First-principles data

Formula, Space group, Case, observed, Method, Result
rutile titania, -, +1% biaxial strain in the (001) plane, "unstrained TiO2 (rutile, P42/mnm): a = 4.593 Å, density = 4245 kg/m³ (calculated from lattice parameters)", GGA-PBEsol, a-axis lattice constant 4.640 Å; c-axis lattice parameter 2.924 Å; mass per unit volume 4.212 g/cm3; avg. NN distance rNN 1.944 Å; minimum first-shell coordination distance d_min of O 1.944 Å; longest O bond length in the first coordination shell 2.000 Å
cobalt nickel tin sulfide Co2NiSn2S2, #12, -, -, GGA-PBEsol, a-axis lattice constant 9.163 Å; cell parameter along the b axis 5.324 Å; c-axis lattice parameter 5.335 Å; mass per unit volume 7.470 g/cm3; avg. NN distance rNN 2.291 Å; conventional-cell β 125.2 deg
ordered Hg0.5Zn0.5Te, #156, +1.5% uniaxial strain along [0001], -, GGA-PBEsol, a-axis lattice constant 4.417 Å; c-axis lattice parameter 7.436 Å; mass per unit volume 6.890 g/cm3; avg. NN distance rNN 2.695 Å; minimum first-shell coordination distance d_min of Hg 2.795 Å; longest Hg bond length in the first coordination shell 2.809 Å
AgLaNCl, #160, -, -, GGA-PBEsol, a-axis lattice constant 3.829 Å; c-axis lattice parameter 18.67 Å; mass per unit volume 6.224 g/cm3; avg. NN distance rNN 2.583 Å; minimum first-shell coordination distance d_min of Cl 3.008 Å; longest Cl bond length in the first coordination shell 3.019 Å